First-principles data

Ti3TaC4 (space group #221) / HSE03 / computed energy gap: 0.00 eV
ordered In0.2Al0.8N (space group #44), (001)-plane biaxial strain: -3% / M05-2X / computed energy gap: 6.60 eV; vs experiment: In0.2Al0.8N (alloy, P63mc): band gap = 4.24 eV (film, along c, 300 K, spectroscopic ellipsometry)
WVGe2Si2 (space group #12), cell parameters taken from TaWGe2Si2 / HISS / computed energy gap: 0.00 eV
PdIn2Au2Sb (space group #160) / DFT (PBEsol) / computed energy gap: 0.00 eV
NiPdGe (space group #129) / HISS / computed energy gap: 0.00 eV
Cd3BaTe4 (space group #123) / vdW-DF-cx / computed energy gap: 0.00 eV
Sr2CaAl3 (space group P4/mmm) / HSE12 / computed energy gap: 0.00 eV
Rb2AuI (space group Cmcm) / WC (remark: doubtful: the gap is so narrow that the bands may be crossed or inverted) / computed energy gap: 0.12 eV
AlIrZrMg (space group #216) / SG4 / computed energy gap: 1.01 eV
CdHe2TiF6 (space group #225) / HSE06 hybrid DFT / computed energy gap: 7.06 eV
CsSiS3 (space group #2) / HISS+SOC (remark: doubtful: the cell's symmetry or starting geometry may have kept it from a lower structure) / computed energy gap: 3.86 eV
Al3In2As3P2 (space group #44), under 6 GPa / TASK / computed energy gap: 2.03 eV
AlHf4C2As (space group #187), cell parameters taken from Hf4SnC2As / HSE06 hybrid DFT / computed energy gap: 0.00 eV
hexagonal cobalt(II) sulfide / PBEsol+SOC / computed energy gap: 0.00 eV
Sn2S2SeTe (space group P3m1) / LDA+SOC / computed energy gap: 0.00 eV
CuCo3NbTa (space group #160) / LDA (VWN) / computed energy gap: 0.00 eV
W2Ba3O9 (space group #166) / HSE06 hybrid DFT / computed energy gap: 4.14 eV
TiNb2Sb (space group P42/mmc) / optB88-vdW / computed energy gap: 0.00 eV
strontium selenide (space group #160), cell parameters taken from SrS / PBE0 / computed energy gap: 3.62 eV; vs experiment: unstrained SrSe (NaCl type, Fm-3m): band gap = 3.81 eV (single crystal, 2 K, indirect, X conduction band to Γ valence band)
NbAu3Te4 (space group #215), (110)-plane biaxial strain: -1% / HSE06 hybrid DFT / computed energy gap: 1.48 eV
InAl2NP2 (space group Imm2), +3% biaxial strain in the (001) plane / HSE06 hybrid DFT / computed energy gap: 1.77 eV
WTa2GeSi5 (space group #5) / DFT (PBEsol) / computed energy gap: 0.00 eV
RaAuTeF (space group P4/nmm) / r2SCAN meta-GGA / computed energy gap: 0.57 eV
4H-SnS2 (space group P63mc) / HISS+SOC / computed energy gap: 2.66 eV; vs experiment: band gap = 2.22 eV (4-layer polytype, optical absorption)